Crystal, Space group, System, Method, Result, experiment
rhombohedral Na2HCl, "R-3m, no. 166", -, HSE06@PBE, calculated E_gap 5.1 eV, -
orthorhombic antimony selenide iodide, "Pnma, no. 62", "arsenic substitutional on selenium (As_Se), 1 of 8 replaced", PBE+D3(BJ), net spin magnetisation per cell 0.965 μB; largest on-site spin moment 0.141 μB, -
Cd4SeTe3, Pmm2, "Sb substituting for Se, 1 in 4", GGA-PBEsol, ΔE_sub 1.8 eV, -
rhombohedral InScCdO4, "R3m, no. 160", "neutral indium vacancy defect (Vac_In), supercell size: 28 atoms", GGA-PBE, net spin magnetisation per cell 3 μB; largest on-site spin moment 0.474 μB, -
InGaSb2, P3m1, -, PET-OMAD-S (machine-learned potential), elastic stiffness constant C44 18.67 GPa; Poisson's ratio νH in the Hill approximation 0.292; empirical Vickers hardness estimate 3.202 GPa; polycrystalline longitudinal sound velocity 3.577 km/s; polycrystalline transverse sound velocity 1.940 km/s; θD^el 204.0 K, -
monoclinic ordered Sn0.5Ge0.5Sb2Te4, "Cm, no. 8", "two-dimensional structure, 1L nanosheet", PET-OMat-S+D3(BJ) (machine-learned potential), formation energy from the elements -0.1 eV atom⁻¹, -
monoclinic cadmium pyrovanadate, "C2/m, no. 12", "(110) face, 16.3 Å slab", rSCAN, calculated E_gap 2.9 eV, -
rock-salt LiCl, Fm-3m, "Pt substituting for Li, 1 in 16", GGA-PBEsol, mean dopant–neighbour distance over the 6 closest atoms 2.627 angstrom; lattice volume change on a per-atom basis 2.550 %, -
Zr4CAs4, I4/mmm, "(100) surface, 9.3 Å film", GGA-PBE, electron affinity χ 4.1 eV, -
rhombohedral CrTi3Cu2S8, "R-3m, no. 166", -, GGA-PBEsol, formation energy from the elements -1.1 eV atom⁻¹, -
orthorhombic aluminum trihydride, "Pnnm, no. 58", -, PBE0, calculated largest eigenvalue gap in the neighborhood of the Fermi level 5.032 eV; calculated HOMO-LUMO gap 5.032 eV, "AlH3 (R-3c): optical gap 3.72 eV (powder, UV-vis diffuse reflectance absorption edge)"
orthorhombic copper indium selenide, "Pmn2_1, no. 31", -, GGA-PBE, calculated E_gap 0.0 eV, "CuInSe2 (phase not stated): band gap 0.98 eV (single crystal, 100 K, direct)"